First-principles data

Q: What does GGA-PBE give for tetragonal NiCo5W2Ti2 (space group P4/mmm)?
A: The calculated density is 10.53 g/cm3, the avg. NN distance r_NN is 2.542 Å, the unit-cell edge length a is 3.016 Å, the unit cell dimension c is 14.16 Å and the average nearest-neighbor distance at the 9-coordinate W site is 2.575 Å.

Task: estimate the GGA-PBEsol result for Ge3Pb5O8 (space group Imm2) (on the lattice of Cd3Pb5O8).
Answer: avg. NN distance r_NN 2.218 Å and average nearest-neighbor distance at the 4-coordinate Ge site 2.138 Å

Q: What does optB88-vdW give for trigonal SnVTe4 (space group P3m1) (ferromagnetic)?
A: The magnetic moment is 0.25 μ_B/atom.

Task: estimate the GGA-PBE result for ScIn7N8 (space group C2/m) (-3% uniaxial strain along [001]).
Answer: total energy per atom referenced to zero strain 9.684 meV atom⁻¹ and σ_uniaxial (tensile > 0) -8.015 GPa

Q: What does PBE+D3(BJ) give for trigonal Ga4TeSe3 (space group P3m1) (-2.4% [11-20] uniaxial strain) (remark: doubtful)?
A: The electron band mass is 0.10 m0.

Q: What does MS2 give for hexagonal carbon dioxide (space group P6222)?
A: The ΔE relative to P6422 is 0.00 meV atom⁻¹.

Q: What does PET-MAD-S 1.6 (machine-learned potential) give for WRuC (space group R3m)?
A: The elastic tensor component C44 is 133.2 GPa, the ν_H is 0.329, the polycrystalline longitudinal sound velocity is 5.881 km/s, the transverse acoustic velocity v_T in polycrystalline form is 2.969 km/s and the θ_D from the mean sound velocity is 437.9 K.

Q: What does PBE+U give for orthorhombic Cr2O3F (space group Amm2)?
A: The magnetic moment is 0.83 μ_B/atom.

Task: estimate the r²SCAN result for ScGe2BiO6 (space group Amm2).
Answer: D(E) averaged from about 0.2 eV below to about 0.2 eV above E_F 0.398 states/eV per atom

Task: estimate the GGA-PBE result for cubic lead hafnate (space group Pm-3m) (input space group Pmmm, No. 47).
Answer: average volume per atom 14.5 Å³ per atom
Experiment gives PbHfO3 (Pbam) a volume of 13.97 Å³/atom (diffraction).

Task: estimate the LDA result for rhombohedral GeGa2Te4 (space group R3m) ((0001) biaxial strain, ε = -0.8%).
Answer: average volume per atom 25.6 Å³ per atom

Task: estimate the GGA-PBEsol result for monoclinic Zn3MgS4 (space group Pm).
Answer: computed bandgap 2.30 eV
In the lab, Zn0.75Mg0.25S (alloy, P63mc) shows a band gap of 3.95 eV (film, 300 K, optical transmission).

Task: estimate the r²SCAN result for Ta3W5 (space group Pmmm).
Answer: D(E) averaged from about 0.2 eV below to about 0.2 eV above E_F 0.516 states/eV per atom

Q: What does r²SCAN give for PbFeCO4 (space group Cmce)?
A: The magnetic moment is 0.00 μ_B/atom.

Task: estimate the GGA-PBE result for NiAs-type molybdenum mononitride (+4.5% [11-20] uniaxial strain).
Answer: D(E) averaged from about 0.2 eV below to about 0.2 eV above E_F 0.487 states/eV per atom, Fermi velocity averaged over the Fermi surface 6.611 10⁵ m/s, total energy per atom referenced to zero strain 26.46 meV atom⁻¹ and σ_uniaxial (tensile > 0) 18.09 GPa

Task: estimate the r²SCAN result for hexagonal diamond Si (space group P63/mmc).
Answer: average volume per atom 20.1 Å³ per atom
In experiments on Si (Fd-3m), the volume is 20.02 Å³/atom (diffraction).